Q: What does MS-B86bl give for Ba4Au2O [P21/m] (remark: doubtful: it includes the strain energy of another functional's geometry)?
A: The formation energy is -1.11 eV per atom.

Task: estimate the MACE-MPA-0 (machine-learned potential) result for Co4PtNi4 [#139].
Answer: volume 11.5 Å³ per atom

Task: estimate the SevenNet-0 (machine-learned potential) result for Zn3CdGe4As6Sb2 [#1].
Answer: shear modulus (Hill average) 10.00 GPa, Young's modulus (Hill average) 28.07 GPa, Poisson's ratio (Hill average) 0.403, longitudinal speed of sound in a polycrystal 3.420 km/s, transverse speed of sound in a polycrystal 1.379 km/s and elastic Debye temperature 158.0 K

Task: estimate the DFT (PBEsol) result for RuFe2AlC [#123] (parallel spin configuration).
Answer: volume 11.1 Å³ per atom

Q: What does DFT (r2SCAN) give for AgCa2GaTe4 [#121]?
A: The formation energy is -0.93 eV per atom.

Q: What does vdW-DF2 give for In5C3N [P63mc] (+1.5% biaxial strain in the (10-10) plane, other dimensions held)?
A: The calculated band gap is 0.00 eV.

Task: estimate the DFT (r2SCAN) result for Sr3Al2Ge2 [#71] (biaxially strained by -0.75% in the (100) plane).
Answer: longest distance from Sr to its first shell of neighbours 3.609 Å and strain normal to the (100) plane 0.250 %

Q: What does r2SCAN50 give for K2SiAsP [#46] ([001] axis strained by -2.4%, remaining dimensions unchanged)?
A: The calculated band gap is 4.06 eV.

Task: estimate the hybrid DFT (HSE06) result for Zn4SiGe3O12 [#8] (biaxially strained by +2% in the (010) plane).
Answer: lattice constant a 14.32 Å, lattice constant b 5.631 Å, lattice constant c 10.40 Å, density 4.026 g/cm³, mean distance to the nearest neighbour 1.752 Å and shortest distance from Zn to its first shell of neighbours 1.947 Å

In the lab, unstrained In2O3 (Ia-3) shows an electron mass of 0.3 m_e (density-of-states).
Task: estimate the EV93 result for corundum-type indium sesquioxide [#167] (uniaxial strain ε = -4.5% along [1-100]).
Answer: mean electron effective mass 0.20 electron masses

Task: estimate the PBEsol+SOC result for MnCo [#221] (uniaxial strain ε = +1.5% along [001]).
Answer: net magnetic moment 2.00 μB per atom

Q: What does PET-OMat-S (machine-learned potential) give for CdSb4Te7 [P-3m1] (remark: doubtful: it includes the strain energy of another functional's geometry)?
A: The formation energy is -0.16 eV per atom.

Task: estimate the PET-OMat-S (machine-learned potential) result for LiMgCu12Al2 [#44] (biaxially strained by +1.6% in the (010) plane).
Answer: volume 12.7 Å³ per atom

Q: What does DFT (r2SCAN) give for Cu9InSn2 [#187]?
A: The density of states within about 0.4 eV of the Fermi level is 0.333 states/eV per atom.

Q: What does PET-MAD-S 1.6 (machine-learned potential) give for NaIF6 [#166] (remark: without LO-TO splitting)?
A: The highest zone-center phonon frequency is 581 cm⁻¹.

Q: What does DD-RSH-CAM give for LiH3NBr [#4] (using the LiH3NI cell parameters)?
A: The calculated smallest direct gap is 7.656 eV.

As measured, BaTiO3 (Amm2) has a highest zone-centre phonon of 532 cm⁻¹ (Raman scattering).
Q: What does DFT (r2SCAN) give for BaTiO3 [Amm2] (remark: without LO-TO splitting)?
A: The highest zone-center phonon frequency is 545 cm⁻¹.

Task: estimate the DFT-LDA result for TaNbO5 [#6] (biaxially strained by +0.8% in the (001) plane).
Answer: energy relative to the unstrained cell 2.531 meV/atom and mean in-plane stress, positive in tension 3.795 GPa

Task: estimate the DFT (PBEsol) result for Fe2Ti3O8 [#12].
Answer: density of states within about 0.4 eV of the Fermi level 0.486 states/eV per atom, spin polarisation near the Fermi level -96.46 % and largest spin moment on one atom 3.565 μB

Q: What does DFT (r2SCAN) give for La7YO12 [Pm] (-0.8% biaxial strain in the (001) plane)?
A: The volume is 15.3 Å³ per atom.

Task: estimate the DFT (r2SCAN) result for MoCu2B4 [#71] (uniaxial strain ε = +2.25% along [010]).
Answer: lattice constant a 3.038 Å, lattice constant b 3.273 Å, lattice constant c 12.66 Å, density 7.028 g/cm³, mean distance to the nearest neighbour 1.947 Å and shortest distance from Cu to its first shell of neighbours 2.145 Å

When C10H8N2S2 (P21/c) at ambient pressure is measured, the volume is 10.94 Å³/atom (153 K, diffraction).
Q: What does r2SCAN+rVV10 give for C10H8N2S2 [#14] (pressurized to 1.5 GPa)?
A: The volume is 9.6 Å³ per atom.

Q: What does r2SCAN+rVV10 give for SrMn3O4 [#65]?
A: The formation energy is -2.08 eV per atom.

When Ni3S4 (Fd-3m) at ambient pressure is measured, the volume is 16.05 Å³/atom (diffraction).
Q: What does MACE-MPA-0 (machine-learned potential) give for Ni3S4 [Fd-3m] (at 4 GPa)?
A: The volume is 14.7 Å³ per atom.